When ordered In₀.₅Ga₀.₅N in #115 is calculated with HSE06, the calculated band gap E_g is 1.4 eV. In the lab, In0.5Ga0.5N (alloy, wurtzite, P63mc) shows a band gap of 1.75 eV (film, 295 K, optical absorption).
When MoSi2-type Al₂Os (biaxially strained by +0.5% in the (110) plane) is calculated with GW (G0W0 from PBEsol), the calculated band gap E_g is 0.9 eV.